At the GW (G₀W₀@PBE) level, ordered In0.25Ga0.25Al0.5P [R3m] (+1.5% biaxial strain in the (10-10) plane) shows a calculated band gap of 1.7 eV.

At the DFT-r2SCAN level, Hg2WO4 [I4/mmm] (on the lattice of Hg2CrO4) shows a calculated band gap of 0.0 eV.

At the AM05 level, TiV2NbO8 [Cmm2] (-3% uniaxial strain along [001], other dimensions held) shows a calculated band gap of 0.0 eV.

At the HSE06@PBE level, tetragonal BaO2 shows a calculated band gap of 3.9 eV.

According to DFT-PBE, NaAgBi2O6 [R3] (at 2 GPa) has a calculated band gap of 0.0 eV.

At the DFT-PBE level, ordered InAs0.5Sb0.5 [C222] (-1% uniaxial strain along [100]) shows a calculated band gap of 0.0 eV. Experimentally, InAs0.5Sb0.5 (alloy, zinc blende, F-43m) has a band gap of 0.11 eV (film, 5 K, magneto-infrared transmission).

According to DFT-r2SCAN, a 2D slab of GeBiGaTe4 has a calculated band gap of 0.0 eV.

At the DFT-HSE06 level, HgBr [I4/mmm] shows a calculated band gap of 2.8 eV.

According to DFT-HSE06, CuGaSi2O6 [C2/c] (on the lattice of CuAlSi2O6) has a calculated band gap of 3.8 eV.

At the DFT-PBEsol level, ordered Hf0.5Zr0.25Ti0.25N [Pmm2] shows a calculated band gap of 0.0 eV.

According to DFT (LDA), ordered Mg0.25Zn0.75S0.5Se0.5 [P3m1] has a calculated band gap of 1.6 eV.

According to r2SCAN0, ordered CdSn0.5Ge0.5O3 [R3] (on the lattice of Cu2SnGeO6) has a calculated band gap of 4.7 eV.

According to TPSS, ordered Hf0.5Zr0.5O2 [P-4m2] (+1.5% biaxial strain in the (001) plane) has a calculated band gap of 4.2 eV.

According to HSE06@PBE, Al2BP3 [P3m1] has a calculated band gap of 1.7 eV.

At the DFT-PBEsol level, TiNb3Ru4 [P4/mmm] (-3.6% biaxial strain in the (001) plane) shows a calculated band gap of 0.0 eV.

According to DFT-PBE, ZrPt2NiGe4 [Pm] (+2% uniaxial strain along [010], other dimensions held) has a calculated band gap of 0.0 eV.

At the PBE0 level, ordered AlP0.5As0.5 [Cm] (at 3 GPa) shows a calculated band gap of 2.8 eV.

At the HSE06@PBE level, LiZnSb [P63mc] shows a calculated band gap of 1.0 eV.

At the HSEsol level, GaB3N2As2 [Pmm2] (at 2 GPa) shows a calculated band gap of 0.9 eV.

According to HSE06@PBE, GaB3N3As [Cm] (at 2 GPa) has a calculated band gap of 1.2 eV.

According to GW (G₀W₀@PBE), Na2BiSbO6 [R3] (+1% biaxial strain in the (0001) plane) has a calculated band gap of 3.1 eV.

At the DFT (LDA) level, ordered Al0.5In0.5N [Cm] shows a calculated band gap of 1.2 eV. Experimentally, Al0.5In0.5N (alloy, wurtzite, P63mc) has an optical gap of 2.56 eV (film, sputtered on sapphire, degenerate n-type 10^20-10^21 cm-3, Burstein-Moss shifted).

According to HSE06@PBE, SnHfO4 [I41/a] has a calculated band gap of 4.8 eV.

At the HSE06@PBE level, h-BN [P63/mmc] shows a calculated band gap of 4.8 eV. In experiments on BN (P63/mmc), the band gap is 6.08 eV (hexagonal layered, two-photon excitation spectroscopy).

According to WC, CsY2CAs [P4mm] has a calculated band gap of 0.4 eV.

According to DFT-HSE06, ordered CuIn0.5Ga0.5O2 [P-3m1] (-2.4% uniaxial strain along [1-100]) has a calculated band gap of 1.9 eV.

According to DFT-HSE06, ordered Ga0.5Al0.5Sb0.25P0.25As0.5 [Aem2] (-4.5% biaxial strain in the (010) plane, other dimensions held) has a calculated band gap of 1.1 eV.

At the LAK level, ordered Mg0.75Hg0.25S0.25Te0.75 [Pmm2] shows a calculated band gap of 1.8 eV.

At the DFT-PBEsol level, LiPt6Zn [P4/mmm] shows a calculated band gap of 0.0 eV.

At the GW (G₀W₀@PBE) level, ordered CuGa0.5Al0.5O2 [P2/m] shows a calculated band gap of 2.6 eV. Experiment gives CuGa0.5Al0.5O2 (alloy, R-3m) a band gap of 2.84 eV (optical absorption).

At the GW (G₀W₀@PBE) level, rock-salt CaS [Fm-3m] shows a calculated band gap of 4.3 eV. When it is measured, the band gap is 4.4 eV.

At the GW (G₀W₀@PBE) level, Sc3InN4 [P4/mmm] shows a calculated band gap of 1.3 eV.